Crystal, Symmetry, Case, Functional, Remark, Result, measured
HfO8Si2Zr, #25, under 7.5 GPa, PET-MAD-S 1.6 (machine-learned potential), -, volume 9.8 A^3/atom, -
ordered Sn0.5Si0.5O2, #65, -, r2SCAN meta-GGA, -, theoretical direct band gap 3.022 eV, -
YScIn2N4 (yttrium scandium indium nitride), #139, under +4.5% shear between [001] and [100], DFT (PBE), doubtful, N(E) within ~0.2 eV of E_F 0.013 states/eV per atom, -
MoTe2 (molybdenum telluride), #205, -, LDA (VWN), -, N(E) within ~0.4 eV of E_F 0.884 states/eV per atom; spin polarization near the Fermi level -27.99 %; largest atomic spin magnetic moment 1.414 μ_B, -
BaPbZr2O6 (barium lead zirconium oxide), #38, "(001)-plane biaxial strain: +2.4%, cell clamped out of plane", DFT (PBEsol), -, avg. NN distance r_NN 2.203 Å; shortest O nearest-neighbour distance 2.022 Å; distance from O to its farthest first-shell neighbor 2.210 Å, -
cubic H3La, -, [110] axis strained uniaxially by -0.5%, MACE-MPA-0 (machine-learned potential), -, softest optical mode frequency at q = 0 (negative if unstable) 380.2 cm^-1, -
YScGaN3 (yttrium scandium gallium nitride), #107, -, PET-OMAD-S (machine-learned potential), -, volume 12.0 A^3/atom, -
Zr2SbN2, I4/mmm, at 2 GPa, DFT (PBEsol), -, N(E) within ~0.2 eV of E_F 0.133 states/eV per atom, -
GaInPSb, #156, -, PET-OMAD-S (machine-learned potential), -, "single-crystal elastic constant C44 19.63 GPa; ν_H 0.313; hardness (Vickers, empirical estimate) 3.472 GPa; longitudinal acoustic velocity (polycrystalline average) 4.025 km/s; S-wave velocity of the polycrystalline material 2.100 km/s; Θ_D (elastic) 233.6 K", -
Pt3S2Se4, #164, -, optB88-vdW, doubtful, N(E) within ~0.2 eV of E_F 0.161 states/eV per atom, -
Ca2PbF6, P-3m1, -, SevenNet-0 (machine-learned potential), -, volume 15.2 A^3/atom, -
Hf2WMo3N6, P3m1, at 6 GPa, DFT (PBEsol), -, volume 10.2 A^3/atom, -
CNNb2, #156, -, DFT (PBEsol), -, volume 13.3 A^3/atom, -
SnGe7Si4, Cm, -, GFN1-xTB (tight binding), -, G_VRH 33.73 GPa; Hill-averaged Young's modulus 87.58 GPa, -
WMoTe4, -, "sheet, +1.6% biaxial strain in its plane", r2SCAN meta-GGA, -, ionization potential (IP) 5.03 eV, -
β-AlNi, -, ε_biax = -0.5% in the (001) plane, MEAM (force field), -, softest optical mode frequency at q = 0 (negative if unstable) 307.1 cm^-1, -
Ta2O5 (tantalum oxide), #59, -, revPBE, -, average electron effective mass 0.41 m_0, -
Ti-Co compound TiCo, #187, -, PET-OMat-S (machine-learned potential), -, E_form -0.05 eV per atom, "TiCo (Pm-3m): formation enthalpy -82.6 kJ/mol (298 K, direct synthesis calorimetry)"
Sc5Ga2N7, C2/m, -, MACE-MPA-0 (machine-learned potential), -, E_form -1.37 eV per atom, -
hexagonal SeZn, -, -, PBE+D3(BJ), -, softest optical mode frequency at q = 0 (negative if unstable) 50.14 cm^-1; ⟨ε_∞⟩ 7.092; polarization-averaged long-wavelength refractive index 2.663, "SeZn (F-43m): refractive index 2.4 (infrared); SeZn (zincblende, F-43m): electronic permittivity 6.2 (300 K)"
rock-salt SnSe, Fm-3m, -1% biaxial strain in the (001) plane, r2SCAN meta-GGA, -, "energy relative to the unstrained structure 2.726 meV atom⁻¹; average in-plane normal stress (+ tensile, − compressive) -1.595 GPa", -
CdPbO3 (cadmium lead oxide), #155, -, DFT (PBEsol), -, density ρ 8.708 g/cm³; avg. NN distance r_NN 2.197 Å; a 5.713 Å; cell length c 14.88 Å; mean Pb-site bond distance (CN = 6) 2.213 Å, -
In2GaAlS6 (indium gallium aluminum sulfide), #187, -, DFT (PBE), -, volume 21.6 A^3/atom, -
AlAs3Ga5P3, #25, [001] axis strained uniaxially by -2%, DFT (PBEsol), -, volume 21.2 A^3/atom, -